DFT (PBEsol) run on Na2LiSb [P63mc] finished: calculated band gap = 0.7 eV
DFT (PBEsol) run on C14 ZrAl2 [P63/mmc] finished: calculated band gap = 0.0 eV [experiment: band gap = 0 eV (a metal, no gap)]
DFT (PBE) run on Cd6Te5Se [Cm] finished: calculated band gap = 0.6 eV
PBE+D3(BJ) run on ordered Cd0.5Zn0.5O [P3m1, No. 156] (remark: doubtful: so small a gap may close between the k-points) finished: calculated band gap = 0.0 eV
HSE06 hybrid DFT run on rock-salt CaTe [Fm-3m], (110) surface, 15.6 Å film finished: calculated band gap = 2.1 eV [experiment: bulk CaTe (Fm-3m): optical gap = 4.1 eV]
HSE06 hybrid DFT run on c-silicon, (110) surface plane, 9.6 Å thick hydrogen-passivated film finished: calculated band gap = 1.7 eV [experiment: bulk Si (diamond cubic, Fd-3m): band gap = 1.1 eV]
DFT (PBE) run on As1 Ga1 In1 N1, (11-20)-oriented slab, approximately 8 Å thick, indexed in the unit cell of the ordered structure finished: calculated band gap = 0.5 eV
r2SCAN meta-GGA run on LaGe2NbO8 [I-4m2] finished: calculated band gap = 2.8 eV
HSE06@PBE run on quartz (silicon dioxide) [P3221, No. 154], (0001) surface plane, film thickness 9.1 Å finished: calculated band gap = 5.6 eV [experiment: bulk SiO2 (quartz, P3121): band gap = 9.0 eV (approximate)]
r2SCAN meta-GGA run on rock-salt LaAs [Fm-3m] (remark: doubtful: so small a gap may close between the k-points) finished: calculated band gap = 0.1 eV
DFT (PBEsol) run on Ag1 Au1 Pt2 [C2/m, No. 12], (010) surface plane, film thickness 5.6 Å finished: calculated band gap = 0.0 eV
HSE06@PBE run on Na1 Nb1 S2 [P63/mmc, No. 194], (10-10) surface plane, film thickness 5.9 Å finished: calculated band gap = 0.6 eV